- PI3 (R3m): HSE06+D3 theoretical smallest direct gap 2.52 eV, mass density 4.56 g cm⁻³, energy relative to competing phases 14 meV per atom; vs experiment: PI3 (hexagonal, P63): density 4.18 g/cm³ (X-ray density)
- Ruddlesden–Popper Cs$_2$SnI$_2$Cl$_2$ (I4/mmm): DFT-HSE06 theoretical smallest direct gap 2.02 eV; vs experiment: band gap 2.62 eV
- Ba$_2$Lu$_2$O$_5$ (Pbam): DFT-HSE06 theoretical smallest direct gap 4.54 eV, mass density 7.54 g cm⁻³, energy relative to competing phases 31 meV per atom
- CsScS$_2$ (I$\bar{4}$2d): DFT-HSE06 theoretical smallest direct gap 3.97 eV
- 4H-silicon carbide (P6$_3$mc): DFT-HSE06 theoretical smallest direct gap 4.37 eV; vs experiment: SiC (3C, F-43m): smallest direct gap 6.0 eV (298 K)
- Ba$_2$B$_2$O$_3$F$_4$ (R32): DFT-HSE06 theoretical smallest direct gap 7.97 eV, mass density 4.71 g cm⁻³, energy relative to competing phases 38 meV per atom
- PbAuF3 (I4/mmm): DFT-HSE06 theoretical smallest direct gap 2.49 eV, mass density 8.54 g cm⁻³, energy relative to competing phases 53 meV per atom
- Bi$_2$AuO$_4$Br (P4/mbm): DFT-HSE06 theoretical smallest direct gap 2.55 eV
- BeF2 (P41212): DFT-HSE06 theoretical smallest direct gap 10.92 eV
- K$_2$SbF$_5$ (potassium pentafluoroantimonate(III)) (Cmcm): r2SCAN+rVV10 theoretical smallest direct gap 5.40 eV
- Tl$_2$TeBr$_6$ (P4/mnc): DFT-HSE06 theoretical smallest direct gap 2.84 eV, theoretical band gap with SOC 2.45 eV; vs experiment: optical gap 2.06 eV (optical)
- TmAgSn2Te4 (Cmmm): HSEsol (remark: 4f levels left out) theoretical smallest direct gap 0.39 eV
- SbAsP$_2$Se$_6$ (P1), spin-paired calculation: vdW-DF-cx theoretical smallest direct gap 0.97 eV
- Ba$_2$PmNbO$_6$ (I4/m): DFT-HSE06 (remark: 4f levels left out) theoretical smallest direct gap 4.70 eV
- CaCrSb (P4/nmm): r2SCAN+rVV10 theoretical smallest direct gap 0.24 eV
- PbSb2O6-type calcium metaantimonate (P$\bar{3}$1m): DFT-PBE theoretical smallest direct gap 3.04 eV
- KZrTi2O6 (P21): r2SCAN+U theoretical smallest direct gap 1.11 eV
- hexagonal lanthanum(III) chloride: r2SCAN0 theoretical smallest direct gap 6.86 eV, mass density 3.79 g cm⁻³, energy relative to competing phases -470 meV per atom; vs experiment: band gap 7.0 eV, density 3.84 g/cm³ (given as specific gravity)
- Bi2Ge2PoTe4 (R3m): DFT-HSE06 theoretical smallest direct gap 0.59 eV
- MgIn$_2$Se$_4$ (magnesium indium selenide) (I$\bar{4}$2m): r2SCAN+rVV10 theoretical smallest direct gap 1.53 eV
- Cs$_4$Ra$_2$SnAs$_4$ (Cc): DFT-HSE06 theoretical smallest direct gap 1.04 eV, theoretical band gap with SOC 1.03 eV
- Ba2 Ga1 La1 S5 (Ima2, no. 46): DFT-HSE06 theoretical smallest direct gap 2.93 eV
- SrLuCuTe3 (Cmcm): r2SCAN+rVV10 theoretical smallest direct gap 1.11 eV
- Ni3Fe2TiO8 (R-3m): DFT-r2SCAN theoretical smallest direct gap 1.36 eV